Calculated properties

DFT-HSE06 predicts that rock-salt zinc oxide (biaxially strained by -1% in the (001) plane) has a theoretical band-gap energy of 2.69 eV. Experimentally, unstrained ZnO (P63mc) has a band gap of 3.44 eV (0 K). HSE03 predicts that a sheet of Mg₂SnBr₆ (magnesium tin bromide) (in-plane εxx = εyy = +1.6%) has a theoretical band-gap energy of 3.52 eV. PBE0@PBE predicts that InGaO3 (Cm) (-0.75% uniaxial strain along [010]) has a theoretical band-gap energy of 3.76 eV. In experiments on unstrained InGaO3 (β-Ga2O3 type, C2/m), the band gap is 3.3 eV (approximate). HSE06@PBE gives trigonal ordered Cd₀.₂₅Zn₀.₇₅O (P3m1) a theoretical band-gap energy of 1.73 eV. In the lab, Cd0.25Zn0.75O (alloy, P63mc) shows a band gap of 2.46 eV (film, near-band-edge luminescence). DFT-PBE gives orthorhombic TiVO₄ (titanium vanadium oxide) (Pmc2₁) a theoretical band-gap energy of 0.00 eV. PBE0 predicts that LiBaTiBiO6 (F-43m) (at 12 GPa) has a theoretical band-gap energy of 3.41 eV. RPBE predicts that trigonal HfCoNiSi₆ (hafnium cobalt nickel silicide) (P3m1) (under 2.5 GPa) has a theoretical band-gap energy of 0.00 eV. DFT-r2SCAN predicts that Al2ScN3 (P3m1) (on the lattice of Al2GaN3) has a theoretical band-gap energy of 3.25 eV. DFT-HSE06 gives wurtzite indium phosphide a theoretical band-gap energy of 1.54 eV. In the lab, InP (P63mc) shows a band gap of 1.42 eV (nanostructure, 300 K, photoluminescence). HSE06@PBE predicts that rhombohedral SnZnS₂ (tin zinc sulfide) (R3m) (biaxially strained by -2.4% in the (0001) plane) has a theoretical band-gap energy of 1.66 eV. DFT-PBEsol gives Ni4N (Pm-3m) (+1% biaxial strain in the (110) plane, other dimensions held) a theoretical band-gap energy of 0.00 eV. r2SCANh predicts that monoclinic YSc₂AlN₄ (yttrium scandium aluminum nitride) (P2/m) has a theoretical band-gap energy of 1.26 eV. DFT-HSE06 predicts that rock-salt RbH (Fm-3m) (-3% biaxial strain in the (001) plane) has a theoretical band-gap energy of 3.89 eV. When unstrained RbH (Fm-3m) is measured, the band gap is 4.91 eV (powder, optical transmission). PBE+D3(BJ) predicts that monoclinic Ga₂In₄P₃As₃ (Cm) has a theoretical band-gap energy of 0.38 eV. DFT-PBEsol gives trigonal YScAl₂O₆ (yttrium scandium aluminum oxide) (P3̄m1) (biaxially strained by +2.4% in the (101̄0) plane) a theoretical band-gap energy of 3.72 eV. PBE+D3(BJ) gives orthorhombic Al₂GaB₃N₆ (Amm2) (under 4 GPa) a theoretical band-gap energy of 1.57 eV.